rhombohedral FeBr3 (R-3, #148) by LAK → calculated energy gap 1.27 eV
AsFCl2 (Cm), at 4 GPa by rev-vdW-DF2 → calculated energy gap 2.82 eV
B20 RuGe (P2_13, #198), uniaxial [001] strain of +1.5% by DFT-HSE06 (remark: doubtful) → calculated energy gap 0.47 eV [experimental value: unstrained RuGe (B20 cubic, P213): band gap = 0.15 eV (ceramic, electrical resistivity)]
rhombohedral MnZnNa2Cl6 (R3, #146), in the Na2CdMnCl6 lattice by DD-r2SCANH → calculated energy gap 5.50 eV
tetragonal Ga4Ta2Sc (I4/mmm, #139) by HISS+SOC → calculated energy gap 0.00 eV
trigonal NbTiCrN3 (P3m1, #156), +2.25% (10-10) biaxial strain by DFT (LDA) → calculated energy gap 0.00 eV
cubic Zn3GeO (Pm-3m, #221) by DFT (LDA) → calculated energy gap 0.00 eV
NiZnAs (P4/nmm) by AM05 → calculated energy gap 0.00 eV
trigonal TiCr4Se8 (P-3m1, #164) by DFT-HSE06 → calculated energy gap 0.00 eV
CsCl-type LaIn (Pm-3m) by HSEsol → calculated energy gap 0.00 eV
rhombohedral GaCuSi2O6 (R3, #146), -2% (0001) biaxial strain by rSCAN → calculated energy gap 0.83 eV
orthorhombic PtMo5Nb6 (Immm, #71) by DFT-PBEsol → calculated energy gap 0.00 eV
tetragonal SnAlFe (I4mm, #107) by MS1 → calculated energy gap 0.00 eV
rhombohedral Sn3CdSe2Te2 (R3m, #160) by DFT (LDA) → calculated energy gap 0.00 eV
Heusler Co2MnGe, +3% (001) biaxial strain by DFT-HSE06 → calculated energy gap 0.00 eV [experimental value: unstrained Co2MnGe (L21 Heusler, Fm-3m): band gap = 0 eV (metallic, no gap)]
β-SnS (Cmcm), +1% biaxial strain in the (010) plane by LMBJ → calculated energy gap 0.90 eV [experimental value: unstrained SnS (Pnma): band gap = 1.06 eV (single crystal, 300 K, indirect, XPS and IPES)]
SnGe4Pb (P3m1) by WC → calculated energy gap 0.00 eV
Mn2N (Pbcn), no spin by DFT-r2SCAN → calculated energy gap 0.00 eV
tetragonal NiCu3Ti12 (I4/mmm, #139), uniaxial [110] strain of +2% by DFT-r2SCAN → calculated energy gap 0.00 eV
trigonal Zn4Hg3CdSe8 (P3m1, #156) by DFT-HSE06 → calculated energy gap 0.69 eV
tetragonal BiAu6Sc (P4/mmm, #123) by WC → calculated energy gap 0.00 eV
monoclinic SrBaGeS4 (P2_1/m, #11) by DFT (LDA) → calculated energy gap 2.39 eV
hexagonal Hf2N2Se (P6_3/mmc, #194), +0.8% (0001) biaxial strain by DD-PBE0 → calculated energy gap 1.23 eV
LiLuPtGe (F-43m) by DFT-PBEsol → calculated energy gap 0.34 eV
hexagonal LiS (P6_3/mmc, #194), +4.5% (0001) biaxial strain by MN15 → calculated energy gap 4.61 eV
cubic AgTi (Fd-3m, #227) by SCAN → calculated energy gap 0.00 eV
Rb2LiAuH6 (I4/mmm), -1% uniaxial strain along [100] by RS-DDH → calculated energy gap 4.41 eV
orthorhombic CuC2N3 (Pnma, #62), +1% (001) biaxial strain by DFT-HSE06 (remark: doubtful: it relaxed to a cell whose proportions differ from the given one's by over 8%) → calculated energy gap 4.70 eV
triclinic Sn2S3Se (P-1, #2) by GW (G₀W₀@PBE) → calculated energy gap 1.83 eV
triclinic C10H14N4O3 (P-1, #2), pressurized to 2 GPa by r2SCAN+D3(BJ) → calculated energy gap 2.49 eV
trigonal SnSrTeO6 (P312, #149) by DFT-r2SCAN → calculated energy gap 3.46 eV
tetragonal Cu2LuMg (P4/mmm, #123) by r2SCAN+D4 → calculated energy gap 0.00 eV